Computed values

We ran DFT-r2SCAN on HfGeSi₂O₈ (space group C222) and found that its volume is 10.4 Å³ per atom.

We ran MACE-MPA-0 (machine-learned potential) on Ni₂GeSi (space group P2₁) and found that its volume is 12.1 Å³ per atom.

We ran DFT-PBEsol on TaWSi4 (space group P-1) and found that its volume is 13.9 Å³ per atom.

When ZnRbBr₃ (space group P6₃/mmc) is calculated with DFT-PBEsol, the volume is 29.5 Å³ per atom.

We ran SevenNet-0 (machine-learned potential) on MgZn2Te3 (space group P3m1) and found that its volume is 31.1 Å³ per atom.

We ran DFT-PBE on AlSc₅N₆ (space group C2/m) and found that its volume is 11.1 Å³ per atom.

Experimentally, CdS (F-43m) has a volume of 24.81 Å³/atom (diffraction). We ran Stillinger-Weber (force field) on zinc-blende CdS and found that its volume is 24.8 Å³ per atom.

When InAlSc₄N₆ (space group Cmmm) is calculated with DFT-r2SCAN, the volume is 11.2 Å³ per atom.

When ZnMgCd₂Te₄ (space group P-42m) is calculated with RPBE, the volume is 35.9 Å³ per atom.

When HfSr₂O₄ (space group Pbam) is calculated with PET-OMat-S+D3(BJ) (machine-learned potential), the volume is 14.8 Å³ per atom.

We ran DFT-PBE on GaAl₃As₄ (space group P-43m) and found that its volume is 23.6 Å³ per atom.

When Bi₄PO₄Cl (space group C2/m) is calculated with SevenNet-l3i5 (machine-learned potential), the volume is 19.5 Å³ per atom.

When Sn5ZnO6 (space group Pmm2) is calculated with SevenNet-0+D3(BJ) (machine-learned potential), the volume is 16.4 Å³ per atom.

When InB₂N₃ (space group Cm) is calculated with PET-MAD-S 1.6 (machine-learned potential), the volume is 10.7 Å³ per atom.

When As₂Si₃O₉ (space group P6₃/m) is calculated with PET-OMAD-S+D3(BJ) (machine-learned potential), the volume is 12.8 Å³ per atom.

We ran PET-OMAD-S (machine-learned potential) on AlGaScN₃ (space group Imm2) and found that its volume is 9.7 Å³ per atom.

When WNbVTaO₈ (space group Imm2) is calculated with DFT-PBEsol, the volume is 10.9 Å³ per atom.

We ran DFT-r2SCAN on Na₆SO₅ (space group P3) and found that its volume is 13.8 Å³ per atom.

When BiBa₃NaO₆ (space group R-3c) is calculated with MACE-MPA-0 (machine-learned potential), the volume is 18.1 Å³ per atom.

Experiment gives Sb2Te3 (R-3m) a volume of 31.97 Å³/atom (302 K, diffraction). When rhombohedral Sb₂Te₃ is calculated with PBE+D3(BJ), the volume is 31.5 Å³ per atom.

We ran rev-vdW-DF2 on Zr2TiSe6 (space group C2/m) and found that its volume is 23.9 Å³ per atom.

We ran PET-OMAD-S (machine-learned potential) on InCaSb (space group R3m) and found that its volume is 30.5 Å³ per atom.

We ran DFT-PBE on Ag₄Na₄Se₂TeS (space group I4mm) and found that its volume is 22.8 Å³ per atom.

We ran DFT (LDA) on PbSn3O4 (space group Amm2) and found that its volume is 17.2 Å³ per atom.